{"compound": "In6WO12", "space_group": "R-3, no. 148", "system": "+0.8% (10-10) biaxial strain", "method": "DFT-HSE06", "average volume per atom [Å³ per atom]": 12.4, "measured": "unstrained In6WO12 (R-3): volume 12.19 Å³/atom (diffraction)"}
{"compound": "SrCuBi", "space_group": "P-6m2, no. 187", "method": "MS-PBEl", "average volume per atom [Å³ per atom]": 28.6}
{"compound": "Mn5CoSn6", "space_group": "Immm, no. 71", "method": "DFT-HSE06", "remark": "doubtful", "average volume per atom [Å³ per atom]": 21.7}
{"compound": "TaMoW6", "space_group": "Cmmm", "method": "PET-OMat-S (machine-learned potential)", "average volume per atom [Å³ per atom]": 16.3}
{"compound": "C2H8AtN", "space_group": "C2/m", "method": "HSE06+D3", "average volume per atom [Å³ per atom]": 11.8}
{"compound": "CdPbO3", "space_group": "R-3, no. 148", "method": "DFT-PBEsol", "average volume per atom [Å³ per atom]": 14.0}
{"compound": "Sc3NiCu2Al3", "space_group": "P-62m, no. 189", "method": "DFT-r2SCAN", "average volume per atom [Å³ per atom]": 16.2}
{"compound": "Sc4Ag2InAl", "space_group": "R-3m", "method": "DFT-PBEsol", "average volume per atom [Å³ per atom]": 20.1}